Computed values

## trigonal Be3CS [No. 156]
PBE+D2 results
theoretical band gap: 1.49 eV

## half-Heusler lithium zinc phosphide, -0.5% uniaxial deformation along [001]
HSE06@PBE results
theoretical minimum direct energy gap: 2.670 eV

## trigonal Al3P2As [No. 156]
DFT-PBE results
bulk elastic modulus: 77 GPa

## tetragonal LaLuAl2O6 [No. 121]
DFT-PBEsol results
cell parameter a: 5.243 angstrom
lattice parameter c: 7.520 angstrom
crystal density: 7.453 g/cc
average nearest-neighbor distance: 1.987 angstrom

## cubic CsO4Cl, uniaxial ε_[110] = +1%, ε⊥ = 0
DFT-PBE results
minimum optical phonon frequency ω_min at the Γ point (imaginary modes negative): 15.44 cm-1
⟨ε∞⟩: 2.078
zero-frequency electronic refractive index (directional average): 1.441
measured: unstrained CsO4Cl (Pnma): refractive index = 1.48 (at 589 nm)

## Ca3Pb3Nb4S16 [C2/m]
DFT-PBEsol results
ΔEf: -0.95 eV atom⁻¹

## trigonal Ge2Ti2Te5 [No. 164], -0.75% (11-20) biaxial strain
rev-vdW-DF2 results
strain component in the direction normal to (11-20): 0.393 %

## AlN [P63/mmc], +1.5% uniaxial strain along [11-20]
DFT-PBEsol results
theoretical minimum direct energy gap: 4.867 eV
measured: AlN (F-43m): smallest direct gap = 5.93 eV (film, spectroscopic ellipsometry)